compound  symmetry  case  experimental value  functional  calculated band gap [eV]
rhombohedral Ga<sub>5</sub>In<sub>2</sub>As<sub>4</sub>Sb<sub>3</sub>  R3m, no. 160  -  -  r2SCAN+D4+SOC  0.00
Mg3ZnSe2Te2  R3m  -  -  B1WC  2.25
trigonal Sr<sub>2</sub>TeI<sub>2</sub>  P-3m1, no. 164  (0001) plane strained biaxially by -1%  -  rVV10  2.52
WZ gallium(III) arsenide  -  (11-20) biaxial strain, ε<sub>∥</sub> = -1.5%, ε<sub>⊥</sub> = 0  unstrained GaAs (cubic, F-43m): band gap 1.42 eV (direct)  SCAN0  2.21
rhombohedral Al<sub>5</sub>N<sub>2</sub>P<sub>2</sub>Sb  R3m, no. 160  uniaxial strain ε = +0.75% along [11-20]  -  HSE12s  0.00
β-tungsten monoboride  Cmcm, no. 63  uniaxial strain ε = -0.5% along [001]  unstrained WB (β, orthorhombic Bf CrB-type, Cmcm): band gap 0 eV (metallic, no gap)  DFT (PBEsol)  0.00
rhombohedral germanium carbide (GeC)  R-3m, no. 166  (10-10) biaxial strain, ε<sub>∥</sub> = +3%, ε<sub>⊥</sub> = 0  -  HSE06 hybrid DFT  1.05
Mg2Cd3Se3Te2  R3m  -3.6% uniaxial strain along [0001]  -  HSE06 hybrid DFT  1.35
β-tellurium(VI) oxide  -  -  optical gap 3.1 eV (at an unstated temperature, by diffuse reflectance)  evGW0@PBEsol  3.32
Zn2SSe  R3m  +2% biaxial strain in the (0001) plane, other dimensions held  -  DD-RSH-CAM  2.94
monoclinic ordered Zn<sub>0.5</sub>Cd<sub>0.5</sub>SnPAs  C2, no. 5  uniaxial strain ε = +3% along [001]  -  HSE06 hybrid DFT  0.79
cubic TiNiCuAl  F-43m, no. 216  -  -  HSE06 hybrid DFT  0.00
trigonal MgZrTeO<sub>6</sub>  P312, no. 149  (11-20) plane strained biaxially by +1%  -  r2SCAN meta-GGA  3.04
tetragonal HgCd<sub>2</sub>S<sub>2</sub>Se  I-4m2, no. 119  -  -  PBE0  1.83
trigonal GaAlBP<sub>3</sub>  P3m1, no. 156  (0001) plane strained biaxially by -0.75%  -  HSE06 hybrid DFT  1.57
tetragonal ordered Ba<sub>0.5</sub>Sr<sub>0.5</sub>Te  P4/mmm, no. 123  -  -  DFT (PBEsol)  1.48